HfPtSe₃Te (P3m1) (+1.5% biaxial (0001) strain at constant perpendicular cell length) was studied in LDA+SOC, where its electronic density of states near the Fermi level (within about 0.2 eV) equals 0.221 states/eV per atom.
Within r²SCAN, Cd₂Mg₃S₃Se₂ (Imm2) is found to have a ρ of 3.655 g cm⁻³, a mean distance to the closest neighbouring atom of 2.502 Å, a cell length a of 4.145 Å, a b lattice parameter of 4.159 Å, a c of 29.09 Å and an average of the 4 shortest interatomic distances from the Mg site of 2.498 Å.
Within DD-r2SCANH, CsKCa₂As₂ (P4mm) (cell parameters taken from CsKCa₂P₂) is found to have a calculated minimum vertical band gap of 2.809 eV.
Pt₂NiIn (P4/mmm) was studied in MS1, where its net magnetization equals 0.22 μB/atom.
Within PET-OMat-S (machine-learned potential), CsKWO₂F₄ (Cm) (under biaxial strain of -1.5% in the (001) plane) (remark: doubtful: it relaxed to a cell whose proportions differ from the given one's by over 8%) is found to have an elastic strain energy of 1.090 meV atom⁻¹ and a mean in-plane stress (negative in compression) of -0.527 GPa.
Within DFT-LDA, Sr3PN (Cm) (remark: doubtful: it includes the strain energy of another functional's geometry) is found to have a formation energy from the elements of -0.84 eV atom⁻¹.
Within PET-OMat-S+D3(BJ) (machine-learned potential), Ba₂TcH₇ (Cm) (+4.5% shear, axes [001] and [010]) is found to have a min. optical phonon freq. at Γ (imag. as negative) of 60.67 cm-1.
Within GGA-PBEsol, In₄SiGe₃O₁₄ (R3̄m) is found to have a static dielectric constant of 22.8.
Sc₃Pb (P6₃/mmc) was studied in PET-OMat-S (machine-learned potential) (remark: without LO-TO splitting), where its highest optical phonon frequency at Γ equals 222 cm-1.
MgSc₃Pt₂ (P4/mmm) was studied in optB88-vdW, where its calculated band gap equals 0.00 eV.
Mo₂Ge₃ (I4/mmm) was studied in HSE, where its V/N equals 14.9 Å³/atom.
Within HSE, Sn₂Ge₃ (R3m) is found to have an electronic density of states near the Fermi level (within about 0.4 eV) of 0.039 states/eV per atom.
Within TASK, Ba₂SiS₄ (P2₁/m) is found to have an electron effective mass of 1.06 m₀.
Within r²SCAN, V₂AlC MAX phase (P6₃/mmc) is found to have a ρ_ab (phonon-limited, 300 K) of 14.12 micro-ohm cm, a phonon-induced electrical resistivity in the c direction at 300 K of 62.04 micro-ohm cm, a λ_ep of 0.361 and a mean free path of electrons at 300 K of 6.835 nm. Measurements on it find a resistivity of 25 μΩ cm (300 K) and a resistivity of 25 μΩ cm (211 MAX phase, 300 K).
Within GGA-PBEsol, Ba₂TiPdO₆ (Fm3̄m) (remark: doubtful) is found to have a static dielectric constant of 68.3.
MoAl (P6₃/mmc) was studied in optB88-vdW, where its electronic density of states near the Fermi level (within about 0.2 eV) equals 0.686 states/eV per atom and its Fermi velocity averaged over the Fermi surface equals 5.672 10⁵ m/s.
GaAs (Cmc21) was studied in GFN1-xTB (tight binding), where its V/N equals 24.1 Å³/atom. As measured, GaAs (F-43m) has a volume of 22.59 Å³/atom (diffraction).
Rb₂TlSbO₄ (Imm2) (cell parameters taken from Rb₂TlPO₄) was studied in r²SCAN (remark: without LO-TO splitting), where its highest optical phonon frequency at Γ equals 800 cm-1.
Within GGA-PBEsol, ZrPdGeSi (Pmn2₁) is found to have a V/N of 16.1 Å³/atom.
LuCuGe (P63mc) was studied in DFT-LDA, where its electronic density of states near the Fermi level (within about 0.2 eV) equals 0.145 states/eV per atom.
rock-salt ScAs (Fm-3m) was studied in PET-OMAD-S (machine-learned potential), where its V/N equals 19.8 Å³/atom. When it is measured, the volume is 20.39 Å³/atom (diffraction).
Within HSEsol, NiGaP (F-43m) (on the lattice of NiAlP) is found to have a calculated band gap of 0.00 eV.
Within GGA-PBEsol, CaAg₂SiSTe₃ (Cm) is found to have a V/N of 28.0 Å³/atom.
Zr₂Co (I4/mcm) was studied in HISS, where its electronic density of states near the Fermi level (within about 0.2 eV) equals 0.711 states/eV per atom.